- ZrSi<sub>5</sub>N<sub>8</sub> (Pm), -2.4% (100) biaxial strain, out-of-plane dimension fixed: CHGNet 0.3.0 (machine-learned potential) strain energy 14.96 meV atom⁻¹, mean biaxial stress (tension positive) -8.748 GPa
- Cu<sub>3</sub>SSe<sub>2</sub> (Cmcm): GGA-PBE lattice constant a 3.859 Å, b 6.923 Å, lattice parameter c 17.09 Å, density ρ 5.538 g/cm3, mean distance to the closest neighbouring atom 2.327 Å
- GaBP2 (R3m), -0.5% uniaxial strain along [0001]: MACE-MPA-0 (machine-learned potential) lowest Γ-point phonon frequency excluding acoustic modes (imaginary reported as negative) 117.8 cm⁻¹
- RbFeTe<sub>2</sub> (C2/c): GGA-PBE lattice constant a 8.045 Å, b 13.01 Å, lattice parameter c 5.981 Å, density ρ 4.539 g/cm3, mean distance to the closest neighbouring atom 2.847 Å, conventional unit cell angle β 112.0 degrees
- NiWO<sub>4</sub> (P2/c), +2.4% axial strain along [100] at fixed cross-section: GGA-PBE hole effective mass (harmonic mean over directions) 2.571 m₀, largest single-site spin moment (m<sub>max</sub>) 1.568 Bohr magnetons, strain energy 3.637 meV atom⁻¹, uniaxial stress (+ tensile, − compressive) 4.865 GPa; vs measured: unstrained NiWO4 (P2/c): ordered moment 2.25 μB (single crystal, for Ni, single-crystal neutron diffraction)
- α-MoSi<sub>2</sub> (I4/mmm), at 4 gigapascals: GGA-PBEsol volume per atom 13.0 Å3/atom; vs measured: MoSi2 (I4/mmm) at ambient pressure: volume 13.42 Å³/atom (diffraction)
- CsBi<sub>2</sub> (Fd-3m): PET-OMAD-S (machine-learned potential) G<sub>VRH</sub> 13.80 GPa, Young's modulus (Voigt–Reuss–Hill average) 35.85 GPa, C11 50.19 GPa, C12 19.62 GPa, C44 12.88 GPa, Poisson's ratio (Voigt–Reuss–Hill average) 0.299
- BaCaHf<sub>2</sub>O<sub>6</sub> (P4/mmm): HSE06@PBE theoretical VBM–CBM gap 5.45 eV
- rutile-type ZrO<sub>2</sub>, ε<sub>biax</sub> = +3.6% in the (001) plane: GGA-PBE strain energy 31.02 meV atom⁻¹, mean biaxial stress (tension positive) 10.20 GPa
- InGa<sub>4</sub>AsSb<sub>4</sub> (R3m): PET-OMat-S (machine-learned potential) C44 22.94 GPa
- WTiC (Pna2<sub>1</sub>): r2SCAN meta-GGA formation energy -0.54 eV atom⁻¹
- Au<sub>4</sub>InBi (R3), ε<sub>biax</sub> = -3% in the (0001) plane: PET-OMat-S+D3(BJ) (machine-learned potential) strain energy 15.61 meV atom⁻¹, mean biaxial stress (tension positive) -4.259 GPa
- InCu7O4 (C2/m), +1.2% biaxial strain in the (001) plane: GGA-PBE longest O–X distance (X = first-shell neighbor) 1.891 Å
- monoclinic HfO<sub>2</sub>, +2.4% axial strain along [010] at fixed cross-section: GGA-PBE (remark: doubtful) strain energy 7.751 meV atom⁻¹
- WMo<sub>2</sub>Ni<sub>2</sub> (C2/m): revPBE electronic DOS in a window of about ±0.2 eV centered on the Fermi energy 0.677 states/eV per atom
- fcc Hf: GGA-PBEsol B<sub>0</sub> 109 GPa; vs measured: Hf (P63/mmc): bulk modulus 108 GPa (298 K)
- PdAu (R-3m), +2.25% biaxial strain in the (0001) plane: EAM (force field) volume per atom 16.2 Å3/atom
- In<sub>2</sub>PAs (P3m1), -0.5% uniaxial deformation along [0001]: GW (G0W0 from PBE) theoretical E<sub>g</sub> (direct) 0.622 eV
- AuIn (P4/mmm): GGA-PBE electronic DOS in a window of about ±0.2 eV centered on the Fermi energy 0.317 states/eV per atom, Fermi velocity averaged over the Fermi surface 11.50 10⁵ m/s
- Al<sub>2</sub>SnO<sub>5</sub> (Cmcm): GGA-PBEsol formation energy -2.55 eV atom⁻¹
- MgCdTe<sub>2</sub> (R3m): GGA-PBEsol lattice constant a 4.576 Å, lattice parameter c 22.34 Å, density ρ 4.820 g/cm3, mean distance to the closest neighbouring atom 2.794 Å, shortest Cd–X distance (X any atom) 2.810 Å
- HfTiS<sub>4</sub> (Cmmm): PET-OMAD-S (machine-learned potential) (remark: without LO-TO splitting) highest Γ-point phonon frequency 408 cm⁻¹
- Mn<sub>2</sub>Ge<sub>2</sub>Se<sub>3</sub>Te (Pm), -0.8% uniaxial deformation along [100]: rev-vdW-DF2 longest Se–X distance (X = first-shell neighbor) 3.037 Å, average transverse strain 0.187 %
- Cu<sub>3</sub>PS<sub>4</sub> (Pm), ε<sub>biax</sub> = -1.6% in the (001) plane: GGA-PBEsol (remark: doubtful) mean biaxial stress (tension positive) -2.942 GPa